First-principles data

In2GaAlP4 in Cm by DFT (PBE) → V/N 23.6 Å³/atom
BaCaH4 in #187 by DFT-LDA → V/N 13.4 Å³/atom
ReMoS4, atomically thin sheet by SevenNet-0 (machine-learned potential) → E_form -0.66 eV per atom
PdAg in #156, under biaxial strain of +2.4% in the (11-20) plane by PET-OMat-S (machine-learned potential) → energy difference ΔE with respect to the unstrained lattice 10.77 meV atom⁻¹, average of the two in-plane principal stresses (tension taken as positive) 4.319 GPa
PbHgOs4 in #187 by SCAN (remark: doubtful: it includes the strain energy of another functional's geometry) → E_form 1.44 eV per atom
GeSi3 in #160, at a pressure of 4 GPa by B3PW91 → calculated band-gap energy 1.58 eV
chromium niobate in #65 by PET-OMat-S (machine-learned potential) → V/N 11.4 Å³/atom
δ′-niobium nitride, starting from the NiAs-type structure by DFT (PBEsol) → aggregate shear-wave velocity V_S 4.830 km s⁻¹, Debye characteristic temperature from elastic data 726.7 K [measured: NbN (hexagonal epsilon-NbN, P63/mmc): transverse speed of sound 4.91 km/s (ceramic, 300 K, ultrasonic interferometry); NbN (phase not stated): Debye temperature 309 K]
GaIn2N3 in #164, under biaxial strain of +0.75% in the (10-10) plane by PBE0@PBE → calculated band-gap energy 2.18 eV
TiSiO4 in P2 by SevenNet-l3i5 (machine-learned potential) → softest optical mode frequency at q = 0 (negative if unstable) 16.87 cm-1
Zn2SSe in #115 by DFT (PBE) → V/N 21.8 Å³/atom
Ag2Li in #10 by revTPSS → calculated band-gap energy 0.00 eV
FeCo in #65, +4.5% strain along [100], no Poisson relaxation by WC → D(E) averaged from about 0.2 eV below to about 0.2 eV above E_F 0.897 states/eV per atom, average electron speed at the Fermi level 3.652 10⁵ m/s, DOS spin polarization near E_F -63.40 %, largest local spin magnetic moment μ_spin 2.644 μB [measured: unstrained FeCo (Pm-3m): ordered moment 2.9 μB (for Fe)]
WZrSe4 in #123 by DFT (PBEsol) → V/N 20.9 Å³/atom
NiCoVSi in #119, at a pressure of 16 GPa by DFT (PBEsol) → average electron speed at the Fermi level 1.985 10⁵ m/s
CoFeMnSi in #216 by DFT-LDA → V/N 10.3 Å³/atom